First-principles data

- Ga2SeTe2 (Imm2), at 2 gigapascals: DFT (PBEsol) (remark: without LO-TO splitting) highest Γ-point phonon frequency 266 cm^-1
- CuGaGe2O6 (R3): HSE06 hybrid DFT volume 9.8 Å³ per atom
- Sr4MgAg (P4/mmm), lattice fixed to that of Ca4MgAg: HSE06 hybrid DFT calculated energy band gap 0.00 eV
- CdZn2SSe2 (I-4m2), lattice fixed to that of MgZn2SSe2: DFT (PBEsol) (remark: without LO-TO splitting) highest Γ-point phonon frequency 292 cm^-1
- Ag2Cd2I3Cl3 (Cm): PET-OMAD-S (machine-learned potential) G_VRH 5.25 GPa, E_VRH 14.62 GPa, highest phonon frequency at q = 0 for the cell used in the calculation 196.1 cm^-1, E_mix (ref. AgCdCl3 and AgCdI3, both C2/m) 26.33 meV/atom, Poisson's ratio from the Hill-averaged bulk and shear moduli 0.392, speed of sound (longitudinal, polycrystalline) 2.366 km s⁻¹
- Ga4NP2As (Cm): r2SCAN meta-GGA (remark: without LO-TO splitting) highest Γ-point phonon frequency 568 cm^-1
- barium zirconate (I4/mcm): DFT (PBEsol) formation energy from the elements -3.38 eV atom⁻¹ [measured: BaZrO3 (Pm-3m): formation enthalpy = -1779.4 kJ/mol, or -3.6884 eV/atom]
- MnPd2Pb (Fm-3m): DFT (PBEsol) magnetic moment per atom 1.06 μ_B/atom
- boron phosphide (P6_3/mmc): GFN1-xTB (tight binding) volume 17.0 Å³ per atom [measured: BP (F-43m): volume = 11.68 Å³/atom (diffraction)]
- LiSc2O3H (Immm): DFT (PBEsol) formation energy from the elements -2.51 eV atom⁻¹
- MnFe2Ga (Fm-3m), lattice fixed to that of MnFe2Si: vdW-DF-cx DOS within ~0.2 eV of EF 0.395 states/eV per atom, mean Fermi velocity ⟨vF⟩ 1.618 10⁵ m/s, degree of spin polarisation around EF 72.65 %, largest on-site spin moment 2.191 Bohr magnetons
- V4C2SSe (P-6m2): r2SCAN meta-GGA formation energy from the elements -0.78 eV atom⁻¹
- Pt2GeSi (Cm): WC (remark: doubtful) mean Fermi velocity ⟨vF⟩ 10.45 10⁵ m/s
- ZrMo2NbN4 (P4/mmm): r2SCAN meta-GGA D_calc 8.348 g/cm³, avg. NN distance rNN 2.180 angstrom, lattice constant a 3.122 angstrom, cell length c 8.820 angstrom, average distance from the Mo site to its 6 nearest neighbors 2.207 angstrom
- CoGaGe (F-43m): r2SCAN meta-GGA DOS within ~0.2 eV of EF 0.623 states/eV per atom, mean Fermi velocity ⟨vF⟩ 6.125 10⁵ m/s, Drude ħω_p (rms average over x, y and z) 6.729 eV, directionally averaged resistivity–mean free path product 7.199 10⁻¹⁶ Ω m²
- Sr2PdSe (R-3m): MACE-MPA-0 (machine-learned potential) volume 31.4 Å³ per atom